DFT results

gallium aluminum arsenide (Ga<sub>2</sub>AlAs<sub>3</sub>) (#44) | HSE06@PBE | calculated band gap: 1.39 eV
CdI2-type SnSe<sub>2</sub>, freestanding sheet, 4 monolayers | r²SCAN+rVV10 | calculated band gap: 0.84 eV; vs experimental value: bulk SnSe2 (1T layered hexagonal (trigonal), P-3m1): band gap = 1.0 eV (optical absorption)
Li2CuAlAs2 (R3m), (11-20) surface, 8.3 Å film | PBE | calculated band gap: 0.54 eV
wurtzite ZnO (P63mc) | PBE+D3(BJ)+U | calculated band gap: 1.43 eV; vs experimental value: band gap = 3.35 eV (wurtzite, 300 K, direct)
hafnium zirconium tin oxide (Hf<sub>2</sub>ZrSnO<sub>8</sub>) (#8) | HSE06@PBE | calculated band gap: 5.29 eV
Hf<sub>2</sub>N<sub>2</sub>O (001) surface (#15), slab thickness = 7.2 Å | PBE0@PBE | calculated band gap: 4.98 eV
ZrMoN2 (P-6m2), (11-20) surface, 4.5 Å film | PBEsol | calculated band gap: 0.00 eV
orthorhombic IrSi (100) surface, slab thickness = 8.3 Å | PBEsol | calculated band gap: 0.00 eV
Eu<sub>4</sub>SeS<sub>3</sub> (#221) | PBE | calculated band gap: 0.00 eV
CdBaSbF (100) surface (#129), slab thickness = 9.3 Å | HSE06@PBE | calculated band gap: 1.31 eV
HfTiSn2O8 (Imm2) | HSE06 | calculated band gap: 3.63 eV
wurtzite InN (P63mc), (11-20) surface, 7.1 Å film | PBE | calculated band gap: 0.54 eV; vs experimental value: bulk InN (P63mc): band gap = 0.7 eV (approximate)
aluminum indium nitride (AlIn<sub>3</sub>N<sub>4</sub>) (#186) | r²SCAN | calculated band gap: 0.96 eV
cubic perovskite CsCdF3 (Pm-3m) | HSE06@PBE | calculated band gap: 5.26 eV
CuInF4 (C2/m) | HSE06 | calculated band gap: 0.79 eV
PtTiSTe<sub>3</sub> (#6) | LDA | calculated band gap: 0.00 eV